Simulation summary

When Ir4Sn7Pb in P-43m is calculated with DFT-PBEsol, the Voigt–Reuss–Hill shear modulus is 37.65 GPa, the VRH-averaged elastic modulus E is 102.4 GPa, the ω_max(Γ) of the simulation cell is 180.9 cm^-1, the energy relative to the composition-weighted average of IrSn2 and IrPb2 in their Fm-3m forms is 6.385 meV per atom, the Poisson's ratio νH in the Hill approximation is 0.360 and the longitudinal wave velocity of the polycrystalline aggregate is 3.864 km/s.
We ran DFT-r2SCAN on orthorhombic AlAgMo3Nb3 in Pmm2 and found that its average DOS within approximately ±0.2 eV of the Fermi level is 1.073 states/eV per atom.
We ran SevenNet-0 (machine-learned potential) on trigonal Nb2C in P-3m1 (biaxial ε∥ = +2.4%, (10-10) plane) (remark: without LO-TO splitting) and found that its top zone-centre optical mode is 528 cm^-1.
When tetragonal In5P4As in I-4 is calculated with DFT-r2SCAN, the cell parameter a is 9.401 Å, the c lattice constant is 5.946 Å, the ρ is 4.884 g/cm³ and the mean NN distance is 2.566 Å.
When triclinic Al2Ga2Te5Se in P1 is calculated with DFT (LDA), the energy relative to the composition-weighted average of GaAlSe3 and GaAlTe3 in their Cc forms is 6.027 meV per atom.
We ran WC on cubic Cu3Mo in Pm-3m (at the lattice parameters of MoZn3) and found that its average DOS within approximately ±0.2 eV of the Fermi level is 1.694 states/eV per atom, its average Fermi velocity is 1.720 10⁵ m/s, its spin polarization around the Fermi energy is -50.47 % and its maximum local spin moment is 0.911 μ_B.
When monoclinic Ga2Te2S3 in C2/m is calculated with HSE06+D3(BJ), the Voigt–Reuss–Hill shear modulus is 16.61 GPa, the VRH-averaged elastic modulus E is 41.63 GPa, the ω_max(Γ) of the simulation cell is 348.1 cm^-1 and the Poisson's ratio νH in the Hill approximation is 0.253.
When trigonal Hf2SSeTe2 in P3m1 is calculated with optB88-vdW, the calculated electronic band gap is 0.00 eV.
We ran GFN1-xTB (tight binding) on Ga5P2As2Sb in I-4m2 and found that its Voigt–Reuss–Hill shear modulus is 29.72 GPa, its VRH-averaged elastic modulus E is 76.78 GPa, its stiffness matrix element C11 is 107.9 GPa, its stiffness matrix element C12 is 29.71 GPa, its stiffness matrix element C13 is 46.84 GPa and its stiffness matrix element C33 is 90.23 GPa.
We ran DFT-PBEsol on rhombohedral Al4InN2P3 in R3m and found that its formation energy per atom is -0.49 eV per atom.
We ran SevenNet-l3i5 (machine-learned potential) on hexagonal LiIBr2 in P63/mmc and found that its Voigt–Reuss–Hill shear modulus is 4.74 GPa, its VRH-averaged elastic modulus E is 12.89 GPa, its stiffness matrix element C11 is 18.62 GPa, its stiffness matrix element C12 is 8.13 GPa, its stiffness matrix element C13 is 8.01 GPa and its stiffness matrix element C33 is 74.46 GPa.
We ran rev-vdW-DF2 on tetragonal B2AsN in P-4m2 (remark: without LO-TO splitting) and found that its top zone-centre optical mode is 836 cm^-1.
We ran DFT-PBEsol on wolframite-type TaInO4 and found that its Voigt–Reuss–Hill shear modulus is 71.52 GPa, its VRH-averaged elastic modulus E is 189.6 GPa, its Poisson's ratio νH in the Hill approximation is 0.326, its longitudinal wave velocity of the polycrystalline aggregate is 5.799 km/s and its vt (polycrystal) is 2.949 km/s.
We ran MS1 on Ta4Pt in R-3m and found that its average DOS within approximately ±0.2 eV of the Fermi level is 0.956 states/eV per atom.
When rhombohedral Hf2PTe2 in R-3m (at the lattice parameters of Hf2PSe2) is calculated with r2SCAN+D3(BJ), the average DOS within approximately ±0.2 eV of the Fermi level is 0.319 states/eV per atom.
When hexagonal SnSeTe in P63mc (at the lattice parameters of TiSeTe) is calculated with r2SCAN+rVV10, the average DOS within approximately ±0.2 eV of the Fermi level is 0.480 states/eV per atom.
We ran DFT-HSE06 on γ-Ge3N4 in Fd-3m (+1% uniaxial strain along [001]) (remark: without LO-TO splitting) and found that its top zone-centre optical mode is 872 cm^-1. As measured, unstrained Ge3N4 (Fd-3m) has a highest zone-centre phonon of 854 cm⁻¹ (polycrystal, Raman).
When 27R-SiC is calculated with DFT-PBEsol (remark: without LO-TO splitting), the top zone-centre optical mode is 940 cm^-1. Experiment gives SiC (3C (zinc blende), F-43m) a highest zone-centre phonon of 797.5 cm⁻¹ (292 K, FTIR reflectance).
We ran DFT-HSE06 on tetragonal AlPd2LaMg in I-4m2 and found that its lowest zone-centre optic mode frequency (negative when imaginary) is 81.28 cm^-1.
We ran evGW0@r2SCAN on monoclinic GeSi7 in Cm (biaxial ε∥ = -0.8%, (001) plane) and found that its calculated direct band gap is 1.536 eV.
When monoclinic Sn3ZrS6Se2 in C2/m is calculated with PET-OMat-S (machine-learned potential) (remark: without LO-TO splitting), the top zone-centre optical mode is 302 cm^-1.
We ran vdW-DF-C09 on orthorhombic VNb3 in Cmcm and found that its calculated electronic band gap is 0.00 eV.
We ran DFT-HSE06 on hexagonal Ru4C2SSe in P-6m2 and found that its lowest zone-centre optic mode frequency (negative when imaginary) is -36.34 cm^-1.
When tetragonal Mg2SrH6 in P4/mmm is calculated with optB86b-vdW, the average volume per atom is 12.7 Å^3/atom.